Simulation summary

| crystal | symmetry | system | theory | remark | result | experiment |
|---|---|---|---|---|---|---|
| MgAgSn | I4/mmm | (110) surface, 6.8 Å film | r2SCAN | - | density of states within about 0.2 eV of the Fermi level 0.506 states/eV per atom | - |
| tetragonal Hf₂Ge | I4/mcm, #140 | Pd replacing Hf, 1/16 substitution | PET-OMat-S (machine-learned potential) | - | substitution energy 1.37 eV | - |
| tetragonal Cu₄Ni₄Rh | I4/mmm, #139 | - | r2SCAN | - | density of states within about 0.2 eV of the Fermi level 1.122 states/eV per atom; spin polarisation near the Fermi level -52.73 %; largest spin moment on one atom 0.458 μB | - |
| ZrSn2Se6 | - | P substituting for Se in a sheet, 1 in 24 | HSE06 | - | work function 5.96 eV | - |
| orthorhombic AlIn₇P₄As₄ | Cmm2, #35 | neutral missing P atom (next to 4 In), 32-atom simulation cell | PBEsol | doubtful | net spin moment of the cell 0.329 μB; largest spin moment on one atom 0.029 μB | - |
| Cd5ZnS2Te4 | Pm | neutral Zn interstitial, 24-atom cell, from the pure elements | MS1 | doubtful: it includes the strain energy of another functional's geometry | formation energy 2.04 eV | - |
| Ta2Mo3S10 | Cm | sheet, 2 layers | rVV10 | - | density of states within about 0.2 eV of the Fermi level 0.367 states/eV per atom | - |
| Zr8CN7 | P4/mmm | neutral Zr vacancy (site 2 of 4), 32-atom cell, from the pure elements | HSE06 | doubtful: it includes the strain energy of another functional's geometry | formation energy 4.54 eV | - |
| orthorhombic MnSbS₂Cl | Pnma, #62 | (010) surface plane, 3.8 Å thick layer | PBEsol | not the ground state | ionization potential 5.42 eV | - |
| L12 Ni₃Mn | Pm3̄m, #221 | (311) surface plane, 6.3 Å thick layer | PBEsol | - | surface energy 2.83 J/m² | - |
| rhombohedral Pb₂FeAcO₆ | R3, #146 | Bi replacing Pb (site 2 of 2), 1/6 substitution | N12 | doubtful: the moment doesn't fit the electron count, so bands are partly filled on this k-mesh | net spin moment of the cell 4.876 μB; largest spin moment on one atom 3.783 μB | - |
| tetragonal SnAuMg₂ | P4/mmm, #123 | - | r²SCAN+rVV10 | - | density of states within about 0.4 eV of the Fermi level 0.304 states/eV per atom | - |
| tetragonal Sc₄Y | I4/m, #87 | - | LDA | - | bulk modulus 57 GPa | - |
| orthorhombic WTa₅ | Cmmm, #65 | (010) surface plane, 20.8 Å thick layer | BEEF-vdW | - | computed band gap 0.00 eV | - |
| monoclinic Mg₅SrSe₂S₄ | C2, #5 | - | PBEsol | doubtful | mean electron effective mass 0.42 electron masses | - |
| tetragonal Ir₂LaGeP | P4/nmm, #129 | - | HSE06 | - | computed band gap 0.00 eV | - |
| B1 NpS | - | (001) surface plane, 8.1 Å thick layer | r2SCAN | - | density of states within about 0.2 eV of the Fermi level 0.763 states/eV per atom; spin polarisation near the Fermi level 53.01 %; largest spin moment on one atom 3.957 μB | - |
| cotunnite HfO2 | Pnma | Ca substituting for Hf, 1 in 16 | r2SCAN | - | net spin moment of the cell 2 μB; largest spin moment on one atom 0.445 μB | - |
| monoclinic ScSbS₃ | P2₁/m, #11 | free-standing 2D crystal, 1L | r²SCAN+D3(BJ) | - | hole mass (harmonic mean over directions) 0.774 m_e | - |
| orthorhombic Au₁₃Pd₃ | Amm2, #38 | - | PBEsol | - | density of states within about 0.4 eV of the Fermi level 0.308 states/eV per atom | - |
| monoclinic Cu₅Rh | C2/m, #12 | (010) surface plane, 5.4 Å thick layer | PBEsol | - | computed band gap 0.00 eV | - |
| tetragonal Cd₅Se₄Te | I4̄, #82 | - | DD-r²SCANH+SOC | - | computed widest gap near the Fermi level 1.623 eV; computed gap between filled and empty levels 1.623 eV | CdSe0.8Te0.2 (alloy, P63mc): band gap 1.56 eV (film, optical absorption) |
| rhombohedral Co₃Yb | R3̄m, #166 | Ru replacing Co (site 2 of 3), with 11.1% ruthenium | EV93 | 4f moments left out | density of states within about 0.4 eV of the Fermi level 1.076 states/eV per atom; spin polarisation near the Fermi level -60.75 %; net spin moment of the cell 12.39 μB; largest spin moment on one atom 1.765 μB | - |
| hexagonal Al₃NiSr₃Ge₂ | P6̄2m, #189 | - | HSE06 | - | density of states within about 0.4 eV of the Fermi level 0.367 states/eV per atom; shear modulus (Hill average) 37.63 GPa; Young's modulus (Hill average) 92.33 GPa; elastic constant C11 87.98 GPa; elastic constant C12 32.29 GPa; elastic constant C13 39.48 GPa | - |